DFT results

HISS predicts that CuZnS2O8 [C2/m] (under biaxial strain of +0.75% in the (001) plane) has a calculated band gap of 4.36 eV.
vdW-DF-cx predicts that SrCuTe2 [Cmcm] (remark: doubtful: it includes the strain energy of another functional's geometry) has a formation energy of -0.72 eV/atom.
MS1 gives Co2NiIn3 [I4/mmm] (I4/mmm ordering, 67% unlike pairs) a density of states within about 0.4 eV of the Fermi level of 0.388 states/eV per atom, a spin polarisation near the Fermi level of -22.36 % and a largest spin moment on one atom of 1.409 μB.
r2SCAN+rVV10 predicts that PtC2O4 [P2_1/c] has a calculated smallest direct gap of 1.506 eV.
PBEsol gives Pd2PtGa2 [C2] a formation energy of -0.51 eV/atom.
PBEsol predicts that CsHgCoH6 [P312] (under an applied pressure of 3 GPa) (remark: doubtful) has a hole mass (harmonic mean over directions) of 6.024 m_e.
SevenNet-l3i5 (machine-learned potential) predicts that Ti3Pt [Pm-3n] has a bulk modulus of 159 GPa.
r2SCAN predicts that molybdenum trioxide (MoO3) [P6/mmm] has a volume of 10.6 Å³/atom. Experiment gives MoO3 (Pnma) a volume of 12.68 Å³/atom (293 K, diffraction).
PET-OMat-S (machine-learned potential) predicts that MgHgZn2TeSe3 [Cm] has a volume of 27.6 Å³/atom.
r2SCAN predicts that Mn3Cu [Pmmn] (remark: doubtful: it includes the strain energy of another functional's geometry) has a formation energy of 0.28 eV/atom.
HSE06 predicts that MgHgZn2Te4 [Amm2] has a volume of 31.7 Å³/atom.
HSEsol+SOC gives Lu3C2 [P-3m1] (using the Sc3C2 cell parameters) a density of states within about 0.2 eV of the Fermi level of 0.358 states/eV per atom.
AM05 predicts that CaYAu2Sn2 [P-3m1] has a density of states within about 0.2 eV of the Fermi level of 0.480 states/eV per atom.
HSE06+D3(BJ) predicts that hexagonal ditungsten trinitride (under an applied pressure of 4.5 GPa) has a calculated band gap of 0.00 eV.
PET-MAD-S 1.6 (machine-learned potential) gives Be2Hf [P6/mmm] (+0.75% axial strain in the [11-20] direction) a lowest optical phonon at the zone centre (negative if imaginary) of 381.6 cm⁻¹.
GLLB-SC gives PbMg2Se2Te [Immm] (+2.25% axial strain in the [001] direction) a hole mass (harmonic mean over directions) of 0.160 m_e.
r2SCAN gives Zr3AlP [Cmcm] (remark: without LO-TO splitting) a highest zone-center phonon of 446 cm-1.
r2SCAN+SOC predicts that AuCuZn4 [C2/m] has a calculated band gap of 0.00 eV.
r2SCAN gives Ta3N5 [Cmcm] (+2.25% shear strain between [001] and [010]) an electron effective mass of 0.45 m_e.
r2SCAN+D3(BJ) predicts that O2BrF [Cc] (remark: doubtful) has an electron effective mass of 1.61 m_e.
LAK gives α-tellurium dioxide [P4_12_12] an onset of strong absorption (10 per μm) of 3.932 eV, a reflectance at 589 nm of 15.63 %, a refractive index at 589 nm of 2.308, an extinction coefficient at 589 nm of 0.000, a refractive index at 193 nm of 1.952 and an extinction coefficient at 193 nm of 1.421. Measurements on it find a refractive index of 2.26 (at 633 nm).
PET-MAD-S 1.6 (machine-learned potential) gives CuInSn [F-43m] (-1% axial strain in the [100] direction) a volume of 21.3 Å³/atom.
r2SCAN+D3(BJ) predicts that C6H10Cl4N4Pd [P-1] (using the C6H10Cl4N4Ni cell parameters) has a calculated band gap of 2.11 eV.
r2SCAN predicts that CoCuAl6 [P-6m2] (remark: doubtful) has a density of states within about 0.2 eV of the Fermi level of 0.340 states/eV per atom.